r²SCAN run on hexagonal B1 Ge3 Nb5(10-10) surface in P63/mcm, No. 193 finished: work function φ = 4.59 eV
r2SCAN+DMFT at 600 K with a fixed double counting, paramagnetic, with an assumed rate for phonons run on orthorhombic Al6 Fe5 in Immm, No. 71 finished: paramagnetic ρ_DMFT(600 K) = 139 μΩ-cm, S(600 K) from paramagnetic DMFT = -12 μV/K
r2SCAN, from the optical spectrum run on Pd13Te2 in C2/m finished: free-carrier plasma energy = 3.14 eV
the Boltzmann equation for a metal (r2SCAN, scaled by Ziman's formula, with PBEsol's spin-orbit correction) run on cubic Au1 Ga1 Li2 in F-43m, No. 216 finished: Ziman resistivity ρe-ph at T = 77 K (r²SCAN plus SOC correction, if any) = 1.61 μΩ-cm
r²SCAN run on NiAs-type scandium monotelluride in P63/mmc, No. 194 finished: rms Fermi velocity = 3.72 10⁵ m/s, ħω_p,a = 2.66 eV, intraband plasma frequency for b-axis polarisation = 2.66 eV, plasma energy along the c direction = 3.80 eV
r²SCAN run on cubic Nb3 Sb2 Te5 in I-43m, No. 217 finished: formation energy from the elements = -0.46 eV atom⁻¹
derived from perturbation theory for the dielectric response (r2SCAN) run on orthorhombic Li4TiO4 (lithium orthotitanate) in Cmcm, No. 63 finished: maximum refractive index n over all polarization directions = 1.78, maximum principal value of the titanium Born effective charge tensor = 3.50 e
r2SCAN+U run on hexagonal As3 Cl1 Mn5 O12 in P63/m, No. 176 finished: cell volume per atom = 12.6 Å3/atom; vs experiment: volume = 12.53 Å³/atom (296 K, diffraction)
r²SCAN run on Y3AlC in Pm-3m finished: D_calc = 4.35 g/cm³, E_compound − E_competing phases = -92 meV/atom, E_coh per atom = 5.25 eV atom⁻¹, density of states at the Fermi level = 0.09 per eV per atom
r²SCAN run on KTaO3 in Pm-3m finished: shear modulus G = 135 GPa, Young's modulus (Y) = 334 GPa; vs experiment: shear modulus = 124 GPa, Young's modulus = 316 GPa
r²SCAN run on tetragonal Ge1 Mn2 Ni5 in P4/mmm, No. 123 finished: formation energy from the elements = -0.22 eV atom⁻¹
r²SCAN run on orthorhombic C2 In1 Zr4 in Cmcm, No. 63 finished: cell volume per atom = 17.4 Å3/atom
Boltzmann equation in r2SCAN, with K's mass set to 4 run on KSi3As3 in Pbam, temperature: 300, grain: 50, mass of: K, mass: 4.0 finished: mean LTC at 300 K and 50 nm grain size from BTE calculations with the r2SCAN meta-GGA after changing one element's atomic mass = 3.44 W m⁻¹ K⁻¹
r²SCAN run on orthorhombic O5 Y2 Zr1 in Pnma, No. 62 finished: static εr = 20.3
a photodiode's simulation (drift-diffusion, with HSE06's gap and AMSET on r2SCAN's bands) run on α-quartz SiO2 in P3221 finished: product of 3 dB bandwidth and QE = 0.00 GHz, QE at 193 nm = 0.00 %
r2SCAN+DMFT at 600 K with no U on the anions and a fixed double counting run on cubic N4 Ti3 V1 in Pm-3m, No. 221, double counting: fixed, bands: r2scan, kelvin: 600, wavelength: 5000 finished: band gap in the paramagnetic state (DMFT optics) = 0.0 eV, reflectivity at 5000 nm (DMFT) = 94 %, DMFT absorption coefficient at 5000 nm = 52.0 per μm, ∫σ_DMFT(ω)dω/∫σ_band(ω)dω for ħω below 0.5 eV = 70 %, DMFT-calculated solar-weighted absorptance of the optically smooth metal = 35.3 %, light transmittance τv (metal film, thickness 10 nm, DMFT) = 57 %